Relaxed structures from a DFT study of interstitial As in PbS (Fm-3m)

They can include metastable forms and reference structures, such as a clean host or a free molecule. Learned potentials proposed many of the starting structures, and made any amorphous part.

A periodic cell (AsPb64S64, charge +2, atomic moments summing to 0.7 μB), relaxed in r2SCAN+rVV10:
129
Lattice="-11.8838 0 11.8838 0 11.8838 11.8838 -11.8838 11.8838 0" pbc="T T T"
Pb -5.946 5.929 0.029
Pb -8.926 8.907 0.053
S -2.984 2.963 2.961
Pb -0.02 2.951 2.951
S -5.965 5.939 2.987
Pb -2.99 5.916 2.975
S -8.919 8.898 3.001
S -11.897 11.872 2.959
Pb -8.938 11.871 2.976
Pb -5.945 8.908 3.059
Pb -5.947 0.051 5.933
S -5.952 3.001 5.939
Pb -2.985 2.976 5.92
S -8.951 5.909 5.904
Pb -5.948 5.932 5.931
S -3.026 5.939 5.936
Pb -0.024 5.892 5.894
Pb -14.802 8.907 5.929
S -11.854 8.898 5.936
Pb -8.924 8.909 5.93
S -8.924 11.838 5.931
S -14.864 11.883 5.942
Pb -11.879 11.872 5.917
S -11.901 14.832 5.928
Pb -8.958 14.838 5.897
S -5.932 8.925 5.998
Pb -2.994 8.908 5.952
Pb -5.948 11.872 5.957
Pb -8.922 0.051 8.908
S -8.915 3.001 8.903
Pb -5.942 3.054 8.912
Pb -14.827 5.929 8.909
S -11.869 5.938 8.891
Pb -8.925 5.932 8.907
S -5.938 5.992 8.918
Pb -2.99 5.955 8.905
S -14.673 8.895 8.874
Pb -11.795 8.908 8.909
S -8.856 8.925 8.923
Pb -5.932 8.931 8.924
S -2.945 8.909 8.902
Pb -0.043 8.911 8.903
S -11.876 11.881 8.9
Pb -8.898 11.872 8.907
S -5.947 11.911 8.909
S -17.845 12.028 8.896
Pb -14.744 12 8.896
Pb -11.905 14.833 8.904
S -8.925 14.845 8.908
Pb -5.938 14.835 8.917
S -14.852 14.865 8.903
Pb -9.079 17.646 8.932
S -11.9 17.811 8.899
Pb -17.294 9.409 9.444
S -8.919 5.939 11.83
S -8.932 17.809 11.833
S -11.894 2.963 11.871
Pb -8.935 2.976 11.87
S -14.858 5.947 11.881
Pb -11.88 5.916 11.866
Pb -5.949 5.956 11.866
S -11.882 8.905 11.881
Pb -8.902 8.908 11.862
S -5.953 8.91 11.91
S -20.797 11.884 11.875
S -14.861 11.882 11.878
Pb -11.88 11.899 11.892
S -8.914 11.873 11.864
Pb -5.938 11.902 11.895
S -2.974 11.886 11.882
Pb -0.002 11.879 11.876
S -11.892 14.849 11.874
Pb -8.917 14.838 11.898
S -5.951 14.848 11.88
S -17.836 14.866 11.887
Pb -14.842 14.862 11.896
Pb -2.974 14.852 11.881
S -14.87 17.827 11.869
Pb -11.903 17.821 11.893
Pb -14.843 20.8 11.896
S -11.899 20.79 11.873
Pb -14.742 8.898 11.996
Pb -17.843 12 11.995
S -17.865 8.896 12.065
S -11.912 5.929 14.827
Pb -8.962 5.892 14.832
Pb -11.916 8.905 14.823
S -8.932 8.903 14.836
Pb -5.952 8.912 14.812
S -11.895 11.876 14.844
Pb -8.92 11.906 14.831
S -5.954 11.875 14.846
S -20.811 14.831 14.837
Pb -17.835 14.834 14.834
S -14.865 14.848 14.847
Pb -11.895 14.847 14.844
S -8.924 14.845 14.849
S -17.84 17.811 14.839
Pb -14.846 17.821 14.837
S -11.9 17.817 14.839
S -14.866 20.79 14.84
Pb -11.893 20.788 14.846
S -14.858 8.904 14.857
S -17.839 11.881 14.864
Pb -14.847 11.899 14.859
Pb -2.979 11.879 14.853
Pb -5.951 14.853 14.852
Pb -8.929 17.811 14.853
Pb -9.114 8.944 17.624
Pb -17.807 17.647 17.66
S -20.899 17.733 17.725
S -11.902 8.903 17.806
S -8.938 11.838 17.802
S -14.875 11.872 17.825
Pb -11.908 11.906 17.819
S -17.83 14.846 17.814
Pb -14.841 14.838 17.822
S -11.889 14.845 17.815
Pb -8.928 14.858 17.811
S -14.907 17.809 17.807
Pb -11.885 17.811 17.81
S -17.745 20.875 17.823
As -18.918 19.814 19.705
Pb -14.845 11.901 20.801
S -11.893 11.875 20.785
S -14.858 14.847 20.788
Pb -11.887 14.852 20.788
S -17.785 17.846 20.839
S -20.796 20.875 20.878

A periodic cell (AsPb64S64, charge -1), relaxed in r2SCAN+rVV10 with forces of up to 0.14 eV/Å left:
129
Lattice="-11.8838 0 11.8838 0 11.8838 11.8838 -11.8838 11.8838 0" pbc="T T T"
Pb -2.952 2.965 0.033
Pb -5.921 5.922 0.097
Pb -8.91 8.909 0.085
Pb -5.937 2.938 3.037
S -2.955 2.958 2.995
Pb -8.901 5.939 3.004
Pb -2.977 5.92 3.014
Pb -11.849 8.911 2.983
S -8.866 8.908 3.044
Pb -14.867 11.868 3.022
S -11.878 11.888 2.992
Pb -8.9 11.883 3.004
Pb -11.878 14.852 2.992
S -5.941 5.928 3.061
Pb -5.953 8.912 3.102
S -8.925 5.917 5.929
Pb -14.618 8.91 5.94
S -8.929 11.89 5.928
S -5.955 2.904 5.995
Pb -11.861 5.927 5.965
Pb -5.951 5.908 5.992
S -3.021 5.928 5.979
Pb -0.054 5.924 5.962
S -11.742 8.906 5.994
Pb -8.863 8.91 5.975
S -5.993 8.908 6.037
Pb -3.06 8.914 5.993
S -14.862 11.89 5.993
Pb -11.855 11.897 5.963
Pb -5.95 11.924 5.992
Pb -14.879 14.822 5.977
S -11.899 14.847 5.967
Pb -11.829 2.948 8.928
S -8.882 2.931 8.926
Pb -14.783 5.913 8.942
S -11.806 5.932 8.933
Pb -8.871 5.91 8.913
S -14.643 8.911 8.851
Pb -11.768 8.91 8.916
S -8.855 8.908 8.899
Pb -5.931 8.911 8.903
S -2.993 8.909 8.907
Pb -14.777 11.916 8.94
S -11.803 11.885 8.933
Pb -8.87 11.911 8.913
Pb -2.961 11.882 8.94
S -14.815 14.857 8.944
Pb -11.829 14.875 8.927
S -8.882 14.882 8.928
Pb -14.845 17.826 8.94
S -11.817 17.815 8.929
S -5.886 5.915 8.964
S -5.884 11.89 8.97
Pb -17.791 14.821 8.952
Pb -11.922 20.794 8.953
S -17.696 11.896 9.065
Pb -17.395 8.939 9.382
S -8.892 5.929 11.847
Pb -8.874 8.91 11.811
S -5.954 8.905 11.786
S -8.892 11.886 11.847
S -11.869 2.962 11.911
S -14.822 5.942 11.935
Pb -11.854 5.923 11.896
S -11.902 8.91 11.946
Pb -23.737 11.878 11.894
S -20.771 11.887 11.858
S -14.823 11.879 11.935
Pb -11.854 11.899 11.896
Pb -5.92 11.897 11.895
S -2.952 11.887 11.915
Pb -20.771 14.831 11.873
S -5.925 14.845 11.941
S -17.808 14.852 11.942
Pb -14.836 14.86 11.919
S -11.869 14.857 11.911
Pb -8.887 14.874 11.873
Pb -17.807 17.81 11.902
S -14.836 17.818 11.918
Pb -11.856 17.827 11.898
S -8.888 17.812 11.861
Pb -14.822 20.794 11.89
Pb -14.793 8.911 11.973
Pb -17.805 11.906 11.982
S -11.91 20.793 11.954
S -17.892 8.903 12.2
S -8.812 8.911 14.687
Pb -5.898 8.909 14.664
S -14.798 8.911 14.836
Pb -11.931 8.911 14.833
Pb -8.901 11.914 14.819
Pb -20.785 17.797 14.827
S -14.758 20.795 14.791
S -11.897 5.946 14.862
S -17.824 11.899 14.947
Pb -14.86 11.907 14.899
S -11.894 11.877 14.864
S -5.953 11.891 14.904
S -20.786 14.847 14.859
Pb -17.824 14.894 14.928
S -14.84 14.864 14.88
Pb -11.879 14.857 14.876
S -8.903 14.855 14.859
S -17.841 17.823 14.896
Pb -14.872 17.844 14.912
S -11.88 17.816 14.875
Pb -9.336 8.936 17.444
S -17.347 20.811 17.393
S -9.025 11.897 17.739
S -20.912 17.792 17.741
Pb -11.94 11.905 17.844
Pb -8.909 14.82 17.834
Pb -20.795 14.893 17.833
S -12.155 8.906 17.928
S -14.906 11.9 17.862
S -17.841 14.915 17.883
Pb -14.885 14.894 17.863
S -11.9 14.852 17.851
S -14.854 17.826 17.881
Pb -17.89 23.602 17.931
Pb -17.923 18.021 17.964
As -19.028 20.766 19.081
S -11.815 11.886 20.812
S -14.815 14.847 20.826
Pb -17.79 14.892 20.839
Pb -20.724 17.938 20.767
Pb -20.722 23.648 20.765
S -17.697 17.792 20.953
S -20.944 20.788 20.993

A periodic cell (AsPb64S64, charge +1), relaxed in r2SCAN+rVV10:
129
Lattice="-11.8838 0 11.8838 0 11.8838 11.8838 -11.8838 11.8838 0" pbc="T T T"
Pb -2.971 2.968 0.003
Pb -5.952 5.935 0.066
Pb -8.923 8.912 0.069
Pb -5.946 2.976 2.974
S -2.976 2.965 2.966
Pb -0.013 2.955 2.96
Pb -8.913 5.941 2.987
S -5.949 5.935 3.032
Pb -2.984 5.926 2.975
S -8.913 8.908 3.043
S -11.893 11.879 2.967
Pb -8.931 11.873 2.982
Pb -5.957 8.899 3.071
Pb -5.942 0.066 5.938
Pb -8.918 2.986 5.941
S -5.942 3.04 5.95
Pb -2.981 2.976 5.93
Pb -11.872 5.942 5.946
S -8.947 5.914 5.912
S -3.014 5.946 5.947
Pb -0.012 5.908 5.913
Pb -14.788 8.912 5.936
S -11.816 8.909 5.946
S -8.915 11.849 5.944
Pb -11.876 11.873 5.928
S -11.892 14.842 5.942
Pb -8.947 14.842 5.91
Pb -5.943 5.957 5.954
Pb -8.904 8.915 5.957
Pb -2.982 8.919 5.974
S -14.847 11.899 5.96
Pb -5.934 11.877 5.978
S -5.899 8.958 6.065
S -14.59 8.789 8.78
S -17.951 12.144 8.792
Pb -8.921 0.064 8.917
Pb -11.885 2.975 8.915
S -8.909 3.038 8.917
Pb -5.954 3.068 8.904
Pb -14.793 5.935 8.907
S -11.829 5.935 8.91
Pb -8.905 5.957 8.916
Pb -2.977 5.971 8.916
Pb -11.787 8.899 8.901
Pb -5.916 8.945 8.943
S -2.897 8.882 8.88
Pb -0.015 8.917 8.92
S -11.909 11.896 8.908
Pb -8.881 11.875 8.924
Pb -14.746 11.991 8.898
S -5.978 11.96 8.88
S -14.84 14.826 8.907
Pb -5.937 14.844 8.922
Pb -11.889 14.852 8.915
S -8.909 14.882 8.916
Pb -9.027 17.708 8.914
S -11.865 17.821 8.91
S -5.91 6.048 8.95
S -8.795 8.957 8.96
Pb -17.155 9.582 9.589
S -8.912 5.945 11.846
S -8.929 17.814 11.844
S -11.894 2.965 11.883
Pb -8.929 2.976 11.878
Pb -11.883 5.926 11.875
S -14.847 5.958 11.895
Pb -5.943 5.971 11.882
S -11.918 8.907 11.904
Pb -8.885 8.919 11.876
S -20.782 11.899 11.896
S -14.84 11.902 11.903
Pb -11.879 11.905 11.908
S -8.91 11.881 11.88
Pb -5.941 11.898 11.901
S -2.964 11.894 11.895
S -17.836 14.826 11.903
S -5.95 14.803 11.896
Pb -14.834 14.865 11.907
S -11.889 14.853 11.886
Pb -8.908 14.85 11.901
S -14.862 17.831 11.882
Pb -11.896 17.832 11.898
Pb -14.839 20.8 11.903
S -11.944 20.791 11.897
Pb -11.886 23.761 11.886
Pb -14.747 8.901 11.996
S -5.98 8.88 11.96
Pb -17.844 11.991 11.996
S -17.964 8.787 12.153
S -11.9 5.937 14.843
Pb -8.947 5.907 14.846
S -14.839 8.907 14.825
Pb -5.939 8.918 14.842
S -17.834 11.896 14.834
S -5.951 11.89 14.805
Pb -14.845 17.832 14.847
S -14.847 20.791 14.798
Pb -11.891 8.914 14.852
S -8.914 8.909 14.881
Pb -14.835 11.904 14.863
S -11.889 11.88 14.856
Pb -8.911 11.899 14.854
S -20.801 14.842 14.85
Pb -17.829 14.852 14.854
S -14.858 14.853 14.854
Pb -11.885 14.856 14.858
S -8.915 14.854 14.862
S -17.833 17.82 14.879
S -11.888 17.823 14.855
Pb -11.888 20.796 14.855
Pb -14.857 23.761 14.856
Pb -9.04 8.907 17.703
S -20.886 17.74 17.74
Pb -17.829 17.708 17.715
S -11.861 8.909 17.83
S -8.93 11.845 17.813
S -14.863 11.882 17.833
Pb -11.888 11.898 17.833
S -17.826 14.883 17.833
Pb -14.842 14.851 17.835
S -11.881 14.855 17.829
S -14.9 17.815 17.814
S -17.702 20.923 17.863
As -18.76 19.886 19.865
Pb -14.84 11.898 20.801
S -11.937 11.89 20.792
S -14.847 14.803 20.793
S -17.719 17.845 20.908
S -20.762 20.92 20.921

A periodic cell (AsPb64S64, charge +3), relaxed in r2SCAN+rVV10:
129
Lattice="-11.8838 0 11.8838 0 11.8838 11.8838 -11.8838 11.8838 0" pbc="T T T"
Pb -8.656 8.653 0.158
As -0.488 0.488 0.487
S -11.981 11.981 2.675
S -8.887 8.884 2.949
Pb -5.951 2.986 2.991
S -2.98 2.973 2.981
Pb -8.904 5.905 3.017
S -5.936 5.933 2.971
Pb -2.991 5.946 2.99
Pb -5.91 8.9 3.018
Pb -11.882 14.98 3.105
Pb -8.905 3.013 5.911
S -5.939 2.967 5.939
Pb -5.946 5.942 5.946
S -2.972 5.934 5.936
Pb -3.019 8.9 5.909
Pb -11.879 17.788 5.911
Pb -2.992 2.987 5.951
Pb -11.886 5.951 5.957
S -8.914 5.95 5.955
S -11.89 8.898 6.003
Pb -8.912 8.908 5.962
S -5.956 8.91 5.955
S -14.831 11.876 5.957
Pb -11.871 11.869 5.998
S -8.901 11.886 5.999
Pb -5.953 11.881 5.952
S -11.883 14.83 5.968
Pb -8.887 14.847 5.957
Pb -8.659 0.15 8.657
Pb -0.158 8.653 8.655
S -11.91 11.905 8.758
S -8.885 2.95 8.883
Pb -5.912 3.013 8.903
S -5.955 5.95 8.912
Pb -3.018 5.905 8.902
S -11.891 5.998 8.897
Pb -8.912 5.959 8.911
S -14.822 8.912 8.912
Pb -11.886 8.88 8.884
S -8.883 8.882 8.88
Pb -5.964 8.909 8.911
S -2.95 8.883 8.885
S -17.811 11.901 8.877
Pb -14.824 11.871 8.903
Pb -8.882 11.881 8.883
S -6 11.885 8.898
S -14.839 14.838 8.925
Pb -11.877 14.821 8.905
S -8.912 14.824 8.91
S -11.908 17.807 8.873
S -14.827 5.954 11.879
Pb -11.878 5.998 11.877
S -8.899 5.998 11.89
Pb -5.959 5.952 11.884
S -11.915 8.763 11.915
S -17.81 8.875 11.906
Pb -14.823 8.904 11.874
Pb -8.885 8.882 11.886
S -6.006 8.898 11.889
Pb -17.755 11.883 11.883
S -14.718 11.877 11.883
Pb -11.881 11.874 11.879
S -8.762 11.908 11.911
Pb -5.999 11.868 11.871
S -11.892 14.721 11.891
S -17.845 14.846 11.882
Pb -14.845 14.842 11.884
Pb -8.907 14.821 11.875
S -5.969 14.828 11.882
Pb -20.72 14.853 11.904
Pb -3.105 14.981 11.88
Pb -11.89 17.749 11.888
S -14.846 17.836 11.88
S -8.875 17.806 11.907
Pb -5.912 17.788 11.878
Pb -14.855 20.713 11.902
S -11.99 2.68 11.989
S -20.557 12.035 12.033
S -2.676 11.981 11.981
S -12.041 20.55 12.04
S -11.883 11.876 14.721
S -11.88 5.953 14.828
S -14.841 8.919 14.841
Pb -11.874 8.903 14.821
S -8.915 8.912 14.821
Pb -20.715 11.899 14.848
S -17.838 11.877 14.846
Pb -14.842 11.881 14.841
Pb -8.903 11.869 14.823
S -5.957 11.876 14.83
S -14.847 14.842 14.846
Pb -11.886 14.841 14.843
S -8.927 14.838 14.838
Pb -20.771 17.837 14.848
S -11.881 17.834 14.845
Pb -17.843 20.767 14.849
S -20.796 14.853 14.852
Pb -17.822 14.862 14.864
S -17.822 17.819 14.852
Pb -14.865 17.817 14.864
Pb -11.903 20.711 14.852
S -14.855 20.79 14.855
Pb -14.984 23.764 14.984
S -11.908 8.875 17.807
S -14.847 11.877 17.84
Pb -11.885 11.884 17.755
S -8.879 11.901 17.808
S -17.826 14.848 17.824
S -11.883 14.847 17.846
Pb -14.865 14.862 17.821
S -20.796 17.824 17.83
Pb -17.826 17.821 17.825
S -14.852 17.819 17.821
Pb -20.766 20.763 17.841
S -17.829 20.793 17.829
Pb -14.851 20.766 17.841
Pb -17.792 23.759 17.793
S -12.033 12.034 20.556
Pb -14.85 11.9 20.714
Pb -11.906 14.852 20.717
S -20.743 20.744 20.741
Pb -17.843 14.847 20.769
S -14.852 14.853 20.794
Pb -20.766 17.837 20.764
S -17.831 17.825 20.794
Pb -14.849 17.837 20.768
Pb -17.843 20.764 20.765
Pb -22.609 22.6 22.611

A periodic cell (AsPb64S64, atomic moments summing to 0.6 μB), relaxed in r2SCAN+rVV10:
129
Lattice="-11.8838 0 11.8838 0 11.8838 11.8838 -11.8838 11.8838 0" pbc="T T T"
Pb -2.963 2.955 0.011
Pb -5.95 5.919 0.044
Pb -8.949 8.886 0.146
Pb -5.939 2.955 2.997
S -2.969 2.953 2.965
Pb -8.904 5.925 2.991
S -5.948 5.917 3.033
Pb -2.98 5.912 2.977
S -11.888 11.87 2.969
Pb -8.913 11.865 3.002
Pb -11.89 14.837 2.967
S -8.917 8.89 3.088
Pb -5.965 8.889 3.08
S -8.933 5.878 5.922
S -3.013 5.923 5.948
Pb -14.736 8.885 5.909
S -11.777 8.889 5.935
S -14.844 11.884 5.945
Pb -11.856 11.862 5.944
Pb -14.862 14.838 5.943
S -11.885 14.822 5.943
Pb -8.92 14.857 5.935
Pb -11.905 17.773 5.926
S -5.933 2.972 5.964
Pb -11.865 5.927 5.952
Pb -5.935 5.914 5.97
Pb -8.88 8.898 5.981
S -5.927 8.929 6.04
Pb -3.018 8.899 5.969
S -8.907 11.841 5.951
Pb -5.939 11.888 5.992
S -14.56 8.859 8.741
Pb -11.86 2.957 8.916
S -8.891 2.983 8.922
Pb -14.809 5.921 8.905
S -11.819 5.917 8.905
Pb -8.886 5.918 8.92
Pb -11.775 8.889 8.889
S -8.811 8.936 8.927
Pb -5.923 8.906 8.935
S -2.978 8.883 8.862
Pb -0.075 8.894 8.923
Pb -20.781 11.87 8.927
S -17.803 11.941 8.942
Pb -14.752 11.925 8.896
S -11.853 11.889 8.912
Pb -8.864 11.887 8.918
S -5.923 11.853 8.934
Pb -2.961 11.877 8.92
S -14.824 14.826 8.909
Pb -17.809 14.872 8.931
Pb -11.845 14.865 8.913
S -8.885 14.902 8.916
Pb -14.842 17.821 8.91
S -11.844 17.812 8.897
S -5.902 5.907 8.953
Pb -17.267 9.234 9.469
S -8.906 5.927 11.841
Pb -8.887 8.901 11.838
S -11.892 2.954 11.887
S -14.84 5.937 11.899
Pb -11.878 5.915 11.875
Pb -14.785 8.9 11.949
S -11.953 8.903 11.891
S -5.996 8.887 11.882
S -20.797 11.89 11.901
S -14.85 11.871 11.89
Pb -11.881 11.893 11.892
S -8.909 11.876 11.877
Pb -5.938 11.877 11.896
S -2.971 11.881 11.888
Pb -20.795 14.841 11.88
S -17.831 14.83 11.914
S -11.888 14.845 11.884
S -5.947 14.822 11.916
Pb -14.84 14.851 11.9
Pb -8.9 14.861 11.877
Pb -17.829 17.823 11.898
S -14.853 17.807 11.886
Pb -11.882 17.82 11.874
S -8.911 17.803 11.859
Pb -14.856 20.784 11.883
S -11.983 20.784 11.903
Pb -11.89 23.747 11.881
Pb -17.846 11.93 11.989
S -18.001 8.865 12.167
S -11.904 5.928 14.834
S -14.848 8.901 14.786
Pb -11.939 8.898 14.796
S -8.908 8.89 14.756
Pb -5.931 8.896 14.803
Pb -8.908 11.904 14.828
Pb -20.812 17.776 14.832
S -11.889 17.808 14.848
S -14.835 20.783 14.757
S -17.828 11.887 14.89
Pb -14.847 11.893 14.858
S -11.889 11.866 14.851
S -5.946 11.881 14.867
S -20.797 14.823 14.854
S -14.854 14.842 14.852
Pb -11.889 14.846 14.851
S -8.914 14.836 14.862
Pb -17.825 14.866 14.895
S -17.838 17.811 14.896
Pb -14.863 17.817 14.857
Pb -11.886 20.778 14.856
Pb -14.859 23.749 14.852
Pb -9.203 8.961 17.522
S -20.897 17.731 17.722
S -17.578 20.849 17.671
S -11.971 8.89 17.83
S -8.936 11.827 17.806
S -14.863 11.871 17.831
Pb -11.909 11.904 17.832
S -11.876 14.836 17.825
Pb -8.906 14.837 17.833
Pb -14.863 14.861 17.838
S -14.881 17.797 17.826
Pb -17.817 23.732 17.847
S -17.82 14.895 17.852
Pb -17.848 17.828 17.871
As -19.17 20.347 19.543
S -11.878 11.884 20.794
S -14.822 14.818 20.794
Pb -17.789 14.885 20.833
Pb -20.753 17.817 20.769
S -17.708 17.742 20.909
S -20.979 20.88 21.078

A periodic cell (AsPb64S64, charge -1), relaxed in r2SCAN+rVV10:
129
Lattice="-11.8838 0 11.8838 0 11.8838 11.8838 -11.8838 11.8838 0" pbc="T T T"
Pb -5.952 5.985 0.034
S -3.047 2.978 2.907
S -11.85 11.903 2.941
Pb -2.966 0.017 2.968
Pb -0.141 2.985 2.993
S -5.911 5.946 3.004
Pb -8.876 5.991 2.959
Pb -11.826 8.972 2.963
S -8.88 8.99 2.957
Pb -5.941 0.019 5.941
S -6.003 2.978 5.882
Pb -2.983 2.984 5.934
Pb -11.868 5.987 5.933
S -8.892 5.974 5.895
Pb -5.938 5.959 5.939
S -11.886 8.94 5.948
Pb -8.895 8.971 5.902
Pb -11.854 11.917 5.919
S -8.874 11.901 5.925
S -2.952 5.965 5.958
Pb -14.842 8.942 5.95
S -5.942 8.918 5.97
S -14.833 11.895 5.956
Pb -5.934 11.88 6.001
S -11.984 14.871 6.016
Pb -8.944 14.87 6.117
S -8.817 2.983 8.678
Pb -5.913 2.986 8.811
S -14.781 14.87 8.824
Pb -14.859 5.984 8.923
S -11.903 5.957 8.889
Pb -8.91 5.999 8.855
Pb -2.982 5.95 8.93
S -14.844 8.936 8.908
Pb -11.883 8.944 8.909
S -8.906 8.93 8.899
S -2.96 8.922 8.907
Pb -14.868 11.911 8.932
S -11.89 11.896 8.9
Pb -8.903 11.9 8.927
Pb -2.974 11.879 8.922
Pb -11.872 14.867 8.928
S -11.891 17.844 8.902
Pb -8.907 17.846 8.938
S -5.958 5.963 8.956
Pb -5.94 8.905 8.953
Pb -17.826 8.964 8.963
S -17.845 11.896 8.953
S -5.949 11.887 8.978
S -8.862 14.863 9.025
Pb -5.959 14.872 9.018
Pb -9.316 3.06 11.468
S -17.538 14.872 11.627
S -9.009 5.965 11.783
S -20.902 11.853 11.768
S -14.9 5.966 11.9
Pb -11.937 6.001 11.885
S -11.889 8.932 11.887
Pb -8.918 8.909 11.876
S -5.942 8.89 11.903
Pb -2.994 8.905 11.891
Pb -20.803 8.97 11.874
S -17.827 8.975 11.905
Pb -14.885 8.963 11.894
S -14.879 11.893 11.911
Pb -11.865 11.902 11.889
S -8.928 11.863 11.87
Pb -5.95 11.874 11.911
S -3.018 11.887 11.899
Pb -0.04 11.874 11.881
Pb -14.725 14.869 11.853
S -11.79 14.863 11.927
Pb -8.881 14.872 11.921
S -5.97 14.871 11.944
Pb -3.051 14.871 11.903
S -14.881 17.848 11.908
Pb -11.86 17.843 11.888
S -8.929 17.834 11.869
S -11.89 20.803 11.887
S -12.089 2.985 11.974
Pb -17.894 12.046 11.979
Pb -17.874 17.72 11.953
As -19.349 14.793 13.475
S -14.584 14.855 14.723
S -11.848 5.966 14.834
S -8.887 8.888 14.847
S -11.813 11.888 14.841
Pb -8.88 11.876 14.842
Pb -20.67 12.082 14.755
Pb -11.776 14.873 14.834
S -8.842 14.876 14.815
Pb -5.955 14.869 14.847
Pb -20.726 17.722 14.805
S -11.821 17.857 14.841
Pb -14.858 5.964 14.857
S -14.82 8.915 14.852
Pb -11.84 8.904 14.851
Pb -17.795 8.975 14.883
Pb -14.786 11.884 14.857
S -5.91 11.864 14.888
Pb -14.772 17.884 14.857
Pb -17.8 20.796 14.877
S -14.822 20.808 14.853
S -17.687 11.85 14.981
S -17.709 17.857 14.966
S -21.122 14.898 15.217
Pb -17.359 14.975 15.315
Pb -8.888 14.874 17.74
Pb -11.863 5.947 17.811
Pb -14.844 8.922 17.832
S -11.888 8.923 17.834
Pb -8.9 8.906 17.799
Pb -11.868 11.879 17.817
S -8.891 11.891 17.776
S -20.767 17.854 17.808
S -14.818 11.906 17.853
Pb -14.794 14.875 17.878
S -11.95 14.871 17.873
S -14.822 17.843 17.853
Pb -17.822 17.888 17.904
S -17.826 20.812 17.852
S -17.958 14.862 18.071
Pb -8.91 11.879 20.748
S -14.805 14.869 20.732
Pb -11.934 14.874 20.738
Pb -11.883 8.92 20.795
S -11.902 11.903 20.771
S -20.789 20.803 20.782
S -17.835 17.853 20.857

A periodic cell (AsPb64S64, charge -1), relaxed in r2SCAN+rVV10:
129
Lattice="-11.8838 0 11.8838 0 11.8838 11.8838 -11.8838 11.8838 0" pbc="T T T"
Pb -5.956 5.948 0.019
Pb -11.89 11.872 0.02
Pb -8.916 8.919 0.06
Pb -2.957 0.021 2.975
Pb -5.927 2.992 2.978
S -2.975 2.978 2.98
Pb -2.983 5.946 2.985
Pb -8.919 5.987 2.979
S -5.972 5.979 2.973
Pb -11.852 8.914 2.983
S -8.971 8.878 3.033
Pb -5.999 8.918 2.974
S -11.844 11.85 2.974
Pb -8.915 11.829 2.976
Pb -11.883 14.841 2.983
Pb -5.931 0.013 5.919
Pb -5.944 5.954 5.935
Pb -8.922 8.914 5.915
S -5.981 8.915 5.912
Pb -2.989 8.906 5.95
Pb -11.875 11.881 5.935
S -8.913 11.85 5.909
Pb -5.955 11.871 5.949
Pb -8.922 14.845 5.946
Pb -8.915 3.008 5.959
S -5.95 2.982 5.951
Pb -2.971 2.978 5.95
Pb -11.899 5.936 5.961
S -8.926 5.906 5.983
S -2.992 5.929 5.961
Pb -14.836 8.913 5.963
S -11.924 8.903 5.987
S -14.849 11.879 5.953
S -11.9 14.837 5.961
S -8.916 8.928 8.798
Pb -11.888 2.97 8.924
S -8.92 2.967 8.925
Pb -14.864 5.942 8.925
S -11.897 5.935 8.94
Pb -8.92 5.929 8.892
S -5.947 5.937 8.906
Pb -17.838 8.911 8.948
S -14.869 8.91 8.93
Pb -11.903 8.913 8.896
Pb -5.927 8.914 8.901
S -2.976 8.909 8.922
Pb -20.799 11.874 8.947
S -17.82 11.883 8.927
Pb -14.857 11.879 8.922
S -11.889 11.876 8.91
Pb -8.915 11.907 8.905
S -5.937 11.894 8.931
Pb -2.983 11.88 8.929
Pb -17.831 14.847 8.919
S -14.859 14.853 8.922
Pb -11.886 14.859 8.916
S -8.919 14.862 8.918
Pb -5.948 14.85 8.925
Pb -14.85 17.825 8.912
S -11.898 17.811 8.939
Pb -8.921 17.827 8.923
Pb -11.887 20.79 8.935
Pb -8.968 8.853 11.65
S -5.844 8.888 11.792
S -20.813 11.924 11.845
S -8.934 11.987 11.77
S -11.884 2.971 11.895
S -14.855 5.942 11.895
Pb -11.891 5.938 11.931
S -8.905 5.96 11.895
Pb -5.929 5.958 11.873
S -17.791 8.902 11.852
Pb -14.886 8.912 11.901
S -11.861 8.922 11.903
Pb -2.957 8.915 11.871
Pb -17.824 11.884 11.885
S -14.864 11.887 11.886
Pb -11.853 11.896 11.874
Pb -5.974 11.857 11.921
S -2.984 11.892 11.881
Pb -20.801 14.824 11.894
S -17.824 14.843 11.887
Pb -14.857 14.85 11.894
S -5.934 14.845 11.881
Pb -2.979 14.846 11.891
S -11.891 14.865 11.895
Pb -8.916 14.872 11.869
S -14.848 17.822 11.893
Pb -11.876 17.84 11.892
S -8.912 17.863 11.915
S -11.855 20.802 11.928
S -8.202 9.686 14.134
Pb -12.083 8.97 14.806
Pb -20.727 17.617 14.789
S -17.831 17.838 14.847
S -11.958 5.864 14.887
S -15.083 8.9 14.882
S -17.781 11.919 14.872
Pb -14.888 11.875 14.863
S -11.855 11.872 14.855
S -5.826 11.988 14.88
Pb -8.98 12.169 14.928
S -20.815 14.637 14.876
Pb -17.832 14.82 14.862
S -14.866 14.85 14.866
Pb -11.897 14.894 14.861
S -8.915 15.018 14.858
Pb -14.831 17.812 14.862
S -11.924 17.789 14.872
Pb -17.595 20.742 14.913
S -14.736 20.807 14.858
As -9.442 8.372 15.39
Pb -11.871 5.955 17.817
Pb -11.892 11.849 17.841
S -14.858 11.879 17.83
S -8.909 11.871 17.799
S -11.894 14.838 17.838
S -17.831 14.857 17.83
Pb -14.861 14.85 17.833
Pb -17.872 17.824 17.839
S -14.878 17.816 17.84
S -17.841 20.81 17.812
S -11.964 8.888 17.908
S -20.829 17.75 17.903
Pb -20.742 20.856 18.027
S -11.886 11.88 20.808
S -14.862 14.852 20.805
S -17.833 17.829 20.802
S -20.816 20.781 21.022
